Mg3Pd4Bi (R-3m) by r2SCAN, from the optical spectrum -> plasma energy of the free electrons 5.00 eV
LiRh₂Sb (Fm-3m) by r2SCAN+rVV10, from the optical spectrum -> plasma energy of the free electrons 4.69 eV
Lu₃NiGa₅ (P-62m) by r2SCAN, from the optical spectrum -> plasma energy of the free electrons 3.04 eV
Ti4MoSe4 (I4/m) by r2SCAN, from the optical spectrum -> plasma energy of the free electrons 2.43 eV
Pb₃Sb₈ (R-3m), wavelength: 633, thickness: 10 by r2SCAN, from the optical spectrum -> plasma energy of the free electrons 2.49 eV
TaNbC₂ (R-3m), wavelength: 555, thickness: 200 by PBEsol, from the optical spectrum -> plasma energy of the free electrons 7.28 eV
MnFeGa₂ (P4/mmm) by r2SCAN+rVV10, from the optical spectrum -> plasma energy of the free electrons 3.41 eV
Ti₂SiC MAX phase by r2SCAN, from the optical spectrum -> plasma energy of the free electrons 4.75 eV
CrTiVTe₄ (Cm), wavelength: 633, thickness: 10 by r2SCAN, from the optical spectrum -> plasma energy of the free electrons 0.96 eV
Fe₆CoGe (P4/mmm) by r2SCAN, from the optical spectrum -> plasma energy of the free electrons 5.39 eV
La4Sb2Te (I-42d) by r2SCAN+rVV10, from the optical spectrum -> plasma energy of the free electrons 1.86 eV
YB₂C₂ (P4/mbm) by r2SCAN, from the optical spectrum -> plasma energy of the free electrons 5.20 eV
Sc₄CP₂ (Pbam) by r2SCAN, from the optical spectrum -> plasma energy of the free electrons 2.30 eV
Ni₉SiSb₂ (R-3m) by r2SCAN, from the optical spectrum -> plasma energy of the free electrons 2.82 eV
TiNbN₂ (P4/mmm) by r2SCAN, from the optical spectrum -> plasma energy of the free electrons 9.17 eV; vs experiment: Ti0.5Nb0.5N (alloy, Fm-3m): plasma energy 8.67 eV (film, ellipsometry)
CoHf₂N₂ (I4/mmm) by r2SCAN, from the optical spectrum -> plasma energy of the free electrons 4.10 eV
rock-salt YS (Fm-3m) by r2SCAN, from the optical spectrum -> plasma energy of the free electrons 6.89 eV
D024 TiPt₃ (P6₃/mmc) by r2SCAN, from the optical spectrum -> plasma energy of the free electrons 1.65 eV
Hf₃C₂O (C2/m), wavelength: 633, thickness: 10 by PBEsol, from the optical spectrum -> plasma energy of the free electrons 4.72 eV
PrRuAl₄ (Pmma) by r2SCAN, from the optical spectrum -> plasma energy of the free electrons 3.56 eV
YZr₃Ir₂ (Fd-3m) by r2SCAN, from the optical spectrum -> plasma energy of the free electrons 1.99 eV
Mg₂ZrSn (P4/nmm) by r2SCAN, from the optical spectrum -> plasma energy of the free electrons 3.99 eV
Zr₂Ti₂N₃ (C2/m) by r2SCAN, from the optical spectrum -> plasma energy of the free electrons 3.70 eV
Sc3Ti2N4 (P-3m1), wavelength: 500, thickness: 10 by r2SCAN, from the optical spectrum -> plasma energy of the free electrons 2.92 eV